DFT results

ordered GaP₀.₂Sb₀.₈ (space group I-4, no. 82) by PET-OMat-S+D3(BJ) (machine-learned potential) (remark: without LO-TO splitting) => top optical phonon 335 cm⁻¹
Al3PAs2 (space group I-4m2), -2% biaxial strain in the (001) plane by PET-MAD-S 1.6 (machine-learned potential) => volume 21.6 Å³ per atom
NbTiAl₁₀ (space group P312, no. 149) by HSE06 hybrid DFT => volume 16.1 Å³ per atom
TaNi₂Ga (space group P4/mmm, no. 123) by DFT (PBEsol) => energy of formation -0.34 eV per atom
Pb3ZnSTe3 (space group R3m) by r2SCAN0 => calculated band gap 2.19 eV
BaNi₂As₂ (space group C2/m, no. 12) by r2SCAN meta-GGA => mean distance from the As site to its 4 nearest neighbours 2.341 Å
HfMo₂SiC₄ (space group P3m1, no. 156) by DFT (PBEsol) (remark: without LO-TO splitting) => top optical phonon 763 cm⁻¹
Au₂ZnGeSe₄ (space group I-42m, no. 121) by r2SCAN+SOC => density of states within about 0.2 eV of the Fermi level 0.050 states/eV per atom
Hf₃MoC₂Si₂ (space group P3m1, no. 156) by PET-OMat-S (machine-learned potential) (remark: without LO-TO splitting) => top optical phonon 597 cm⁻¹
KLu₂FeO₆ (space group R-3, no. 148) by DFT (PBEsol) => volume 13.5 Å³ per atom
Zr2NiAu (space group P4mm) by SevenNet-0 (machine-learned potential) => volume 18.5 Å³ per atom
Y2H2SeS3 (space group Pm) by r2SCAN+D3(BJ) => shortest distance from Se to its first shell of neighbours 2.753 Å, longest distance from Se to its first shell of neighbours 2.885 Å
MgZnSSe (space group R3m, no. 160), (10-10) biaxial strain, ε∥ = +3%, ε⊥ = 0 by HSE06 hybrid DFT => calculated band gap 2.43 eV
Ca₂YAuO₆ (space group Fm-3m, no. 225) by r2SCAN meta-GGA (remark: without LO-TO splitting) => top optical phonon 825 cm⁻¹
CsCaCO₃F (space group P-6m2, no. 187) by HSE06 hybrid DFT => volume 16.4 Å³ per atom [experiment: CsCaCO3F (P-62m): volume 16.19 Å³/atom (293 K, diffraction)]
V₂SSe₂Te (space group P3m1, no. 156) by rVV10 => elastic constant C13 19.22 GPa, elastic constant C33 44.98 GPa, elastic constant C44 12.07 GPa, largest spin moment on one atom 1.155 μB, Poisson's ratio (Hill average) 0.288
BaSrCu (space group I4mm, no. 107) by DFT (PBEsol) => volume 34.9 Å³ per atom
tin dioxide (space group Fddd, no. 70) by DFT (PBEsol) => mean lattice thermal conductivity at 300 K 19.52 W/(m K), lattice thermal conductivity across the c axis at 300 K 22.27 W/(m K), lattice thermal conductivity along the c axis at 300 K 14.03 W/(m K), mean lattice thermal conductivity at 300 K with a single isotope of each element 19.98 W/(m K) [experiment: SnO2 (P42/mnm): thermal conductivity 30.3 W/(m K) (ceramic, 311 K, 98% SnO2, bulk density 6.62 g/cm3), thermal conductivity 98 W/(m K) (along c, 300 K); SnO2 (rutile, P42/mnm): thermal conductivity 55 W/(m K) (in the basal plane)]
TaNiSi (space group F-43m, no. 216), -2% (001) biaxial strain by WC => density of states within about 0.2 eV of the Fermi level 0.723 states/eV per atom, mean Fermi velocity 3.872 10⁵ m/s
Ni6GaAs (space group P4/mmm) by r2SCAN meta-GGA => volume 11.1 Å³ per atom
Cs2TaNbO6 (space group Amm2) by HSE06 hybrid DFT (remark: doubtful: it includes the strain energy of another functional's geometry) => energy of formation -2.47 eV per atom
V₅Pt (space group Cmmm, no. 65) by r2SCAN meta-GGA => volume 13.4 Å³ per atom
K3NaCu2As2 (space group Pm) by optB88-vdW => volume 26.3 Å³ per atom
Cu5AgO2 (space group Cm) by r2SCAN meta-GGA => volume 11.7 Å³ per atom